First-principles data

compound, space group, method, result, experiment
Pt2Te3, Pmmn, optB86b-vdW, volume 28.4 Å³ per atom, Pt2Te3 (R-3m): volume = 23.54 Å³/atom (diffraction)
Li6BN3, R-3c, GGA-PBE, volume 8.2 Å³ per atom, -
LiLuW2O8, P2/c, HSE06, volume 11.4 Å³ per atom, -
Ca2Ir2PtSi, C2/m, r²SCAN, magnetic moment 0.00 μB per atom, -